DFT results

Task: estimate the PBE+D3(BJ) result for PbSiCl₆ (space group C2) (under uniaxial strain of +2.4% in the [100] direction, other dimensions fixed).
Answer: theoretical minimum direct energy gap 3.646 eV

Task: estimate the PBE0@PBE result for antimony(III) sulfide (Sb₂S₃) (space group C2/m) (under uniaxial strain of -4.5% in the [100] direction, other dimensions fixed).
Answer: theoretical minimum direct energy gap 1.995 eV
Experimentally, unstrained Sb2S3 (Pnma) has a smallest direct gap of 1.72 eV (single crystal, optical absorption).

Task: estimate the DFT-HSE06 result for a two-dimensional crystal of HfZrSe₄ (uniaxial Δa/a0 = +2%, with a the shortest lattice vector).
Answer: theoretical minimum direct energy gap 1.099 eV

Task: estimate the PBE+D3(BJ) result for InS (space group P63/mmc).
Answer: theoretical minimum direct energy gap 0.812 eV
When InS (orthorhombic, Pnnm) is measured, the smallest direct gap is 2.58 eV (single crystal, 10 K, optical absorption).

Task: estimate the GW (G0W0@PBE) result for GeSi11 (space group Pmm2) (+3% uniaxial strain along [010], other dimensions held).
Answer: theoretical minimum direct energy gap 0.820 eV

Q: What does DFT-r2SCAN give for KH₂PO₃Te (space group Cm) (+1.2% axial strain in the [010] direction)?
A: The theoretical minimum direct energy gap is 3.608 eV.

Q: What does HSE06@PBE give for Ga₃AlN₄ (space group P4̄3m) (+0.5% axial strain in the [111] direction)?
A: The theoretical minimum direct energy gap is 3.609 eV.
In experiments on Ga3AlN4 (alloy, P63mc), the band gap is 3.95 eV (film, 106 nm, 300 K, spectroscopic ellipsometry).

Q: What does PW91 give for LaBiAl₂O₆ (space group I4̄2m)?
A: The theoretical minimum direct energy gap is 2.651 eV.